DFT results

Compound & Symmetry & System & Method & Remark & Result & experiment \\
\hline
sodium β-alumina (NaAl$_{11}$O$_{17}$) & - & - & LAK & - & V/N 10.6 Å3/atom & volume 10.53 Å³/atom (diffraction) \\
Sc$_5$Sn$_3$ & P6$_3$/mcm, No. 193 & - & DFT-PBE & - & magnetization M 0.00 μ_B/atom & - \\
ZrSnS$_3$ & Pnma, No. 62 & - & DFT-PBEsol & the highest of several in any direction & zone-center LO phonon frequency 332 1/cm & - \\
Fe2(SeO3)3 & P63/m & - & r2SCAN0 & - & V/N 14.1 Å3/atom & volume 14.04 Å³/atom (293 K, diffraction) \\
ferroelectric NaNO$_2$ & - & - & rev-vdW-DF2 & - & bulk elastic modulus 28 GPa & bulk modulus 21.9 GPa (single crystal, diamond-anvil single-crystal XRD) \\
orthorhombic Sb$_2$S$_3$ & - & - & vdW-DF3-opt2 & - & longitudinal acoustic velocity (v$_L$) 3.45 km/s; transverse sound velocity 1.94 km/s; Debye temperature (Θ$_D$) 216 K & Debye temperature 310 K (orthorhombic) \\
scheelite-type BaMoO$_4$ & - & - & r2SCAN0 & the highest polar mode's & TO(Γ) frequency 843 1/cm & - \\
AlSb & F-43m & - & AM05 & - & single-crystal elastic constant C33 80.5 GPa; single-crystal elastic constant C44 37.8 GPa; single-crystal elastic constant C66 37.8 GPa & C44 41.5 GPa (300 K) \\
Fe$_2$MnSi & Fm$\bar{3}$m, No. 225 & - & revPBE & - & V/N 11.1 Å3/atom & volume 10.92 Å³/atom (diffraction) \\
Ba3Gd2P4S16 & Pbcn & on the r2SCAN structure & B3LYP & - & calculated minimum direct band gap 3.84 eV & - \\
alpha-Co$_2$Si & - & - & DFT-r2SCAN & - & cohesive energy per atom 5.02 eV atom⁻¹ & - \\
tetragonal CsAuBr₃ perovskite & - & - & B3LYP & - & heat of formation -1.04 eV atom⁻¹ & - \\